{"compound": "tetragonal LaTi2NiPd", "space_group": "I4mm", "method": "PBEsol", "C33 [GPa]": 129.0, "C44 [GPa]": 28.75, "ν (Hill average)": 0.358, "isotropic aggregate VP [km/s]": 4.655, "transverse elastic wave velocity in the polycrystal [km/s]": 2.190, "Debye temperature (elastic) [K]": 275.7}
{"compound": "BaSrTe2", "space_group": "R3m", "method": "LDA", "remark": "doubtful: it includes the strain energy of another functional's geometry", "E − E(P4/mmm) [meV atom⁻¹]": 37.73}
{"compound": "WTi3Si3Ge", "space_group": "Pm", "method": "PBEsol", "lowest zone-center optical phonon frequency (negative if imaginary) [cm-1]": 107.5, "EPC constant λ": 0.418, "300 K electron mean free path [nm]": 5.771}
{"compound": "monoclinic Ta3W2Mo", "space_group": "P2/m", "method": "HSE06", "remark": "without LO-TO splitting", "highest Γ-point phonon frequency [cm-1]": 231}
{"compound": "orthorhombic Cd2HgSSe2", "space_group": "Cmc21", "method": "r2SCAN+D3(BJ)", "remark": "doubtful: it includes the strain energy of another functional's geometry", "ΔEf [eV/atom]": -0.57}
{"compound": "rhombohedral NaRb2TlF6", "space_group": "R-3", "system": "(0001) in-plane biaxial strain of -2.25%, no out-of-plane cell relaxation", "method": "PBEsol", "static dielectric constant ε0": 9.2}
{"compound": "tetragonal CdPdAu6", "space_group": "I4/mmm", "system": "pressure: 2 GPa", "method": "HSE06", "remark": "doubtful", "density of electronic states g(E) within roughly 0.2 eV on either side of the Fermi level [states/eV per atom]": 0.277}
{"compound": "tetragonal Ag2CdZrTe4", "space_group": "I-42m", "method": "r2SCAN", "remark": "doubtful", "effective mass of electrons [m₀]": 0.50}
{"compound": "orthorhombic ordered W0.5Mo0.5Pt", "space_group": "Pmm2", "method": "AM05", "remark": "doubtful: it includes the strain energy of another functional's geometry", "ΔEf [eV/atom]": -0.31}
{"compound": "tetragonal Al3N2P", "space_group": "I-4m2", "method": "HSE06", "calculated bandgap [eV]": 0.91}
{"compound": "2H-WS2", "space_group": "P63/mmc", "experimental value": "thermal conductivity = 1.7 W/(m K) (along c, 295 K)", "method": "r2SCAN+rVV10", "remark": "doubtful: two programs disagree under rVV10", "κL,c(300 K) [W m-1 K-1]": 3.007}
{"compound": "orthorhombic SrBiAs", "space_group": "Cmcm", "method": "optB86b-vdW", "density of electronic states g(E) within roughly 0.2 eV on either side of the Fermi level [states/eV per atom]": 0.372}